Computed values

With r2SCAN, we obtain for CsUF6 (cesium uranium fluoride) (space group No. 148) (remark: doubtful) an elastic constant C44 of 2.74 GPa, a Poisson's ratio (Hill average) of 0.308, a longitudinal speed of sound in a polycrystal of 2.208 km/s, a transverse speed of sound in a polycrystal of 1.164 km/s and an elastic Debye temperature of 145.4 K.

With SG4, we obtain for Sn2PtS4Se2 (space group No. 12) a calculated smallest direct gap of 1.103 eV.

Calculations on ZrTa6C7 (zirconium tantalum carbide) (space group No. 12) with r2SCAN yield a volume of 11.4 Å³ per atom.

Calculations on MgMn2Rh3 intermetallic (space group No. 123) with PET-OMat-S (machine-learned potential) yield a volume of 14.3 Å³ per atom.

Calculations on Sr2Sc2Se5 (space group Ima2) with GW (G0W0 from r²SCAN) yield a calculated band gap of 2.80 eV.

Calculations on C22H12Te4 (space group No. 2) with r²SCAN+D3(BJ) yield an energy of formation of 0.13 eV per atom.

Calculations on Zn3GeO (space group Pm-3m) with MACE-MPA-0 (machine-learned potential) yield an elastic constant C11 of 119.8 GPa, an elastic constant C12 of 88.92 GPa and an elastic constant C44 of -7.77 GPa.

Calculations on Ir3Ge (iridium germanide) (space group No. 221) with r²SCAN+SOC yield a density of states within about 0.2 eV of the Fermi level of 0.848 states/eV per atom.

Calculations on WTeO6 (space group No. 191) with r2SCAN yield a volume of 14.6 Å³ per atom.

In the lab, unstrained LuVO4 (I41/amd) shows a band gap of 3.87 eV (luminescence excitation spectra). Calculations on zircon LuVO4 ((001) in-plane biaxial strain of +3%) with HSE06 yield a calculated smallest direct gap of 4.622 eV, a hole mass (harmonic mean over directions) of 3.937 m_e, an energy relative to the unstrained cell of 16.47 meV/atom and a mean in-plane stress, positive in tension of 6.455 GPa.

With GW (G0W0 from PBE), we obtain for B2PAs (space group No. 156) a calculated band gap of 1.64 eV.

Calculations on C6H6O7 (space group No. 19) (at 1.5 gigapascals) with TASK (remark: doubtful) yield a hole mass (harmonic mean over directions) of 8.161 m_e.

Calculations on Ti4CrN4 (space group I4/m) (+1.2% biaxial strain in the (001) plane) with HSE06 yield a net moment of 0.28 μB per atom.

Calculations on CoN (cobalt nitride) (space group No. 225) with HSE12s yield a net moment of 0.00 μB per atom.

With r²SCANh, we obtain for Zn2Sc2S2Se3 (space group P-3m1) a calculated band gap of 1.31 eV.

With r2SCAN, we obtain for VAg5Zn4 (space group P4/mmm) a volume of 15.7 Å³ per atom.

Calculations on ScVCr2O6 (scandium vanadium chromium oxide) (space group No. 146) with r2SCAN (remark: not the ground state) yield an energy of formation of -2.82 eV per atom.

Calculations on BaCo2H6 (barium cobalt hydride) (space group No. 191) with PBEsol+SOC yield a net moment of 0.26 μB per atom.

Calculations on Zn8SeTe7 (space group No. 25) with PET-OMat-S (machine-learned potential) yield a lowest optical phonon at the zone centre (negative if imaginary) of 36.11 cm⁻¹.

Calculations on thiourea (CH4N2S) phase VI (space group Pnma) (at 1.5 GPa) with rVV10 yield a hole mass (harmonic mean over directions) of 1.838 m_e.

With PBEsol, we obtain for GaAl3N2As2 (space group No. 8) a density of states within about 0.2 eV of the Fermi level of 0.046 states/eV per atom.

With r²SCAN+D3(BJ), we obtain for XeF2 (space group No. 139) (uniaxial strain ε = -1.5% along [001]) a hole mass (harmonic mean over directions) of 1.496 m_e.

With HSE06, we obtain for ZrGeSiN4 (space group Imma) (+0.5% biaxial strain in the (001) plane) a calculated smallest direct gap of 1.649 eV.

Calculations on NaLiGeTeO6 (space group No. 146) ((0001) in-plane biaxial strain of +2%) with PBE0 yield a calculated band gap of 5.49 eV.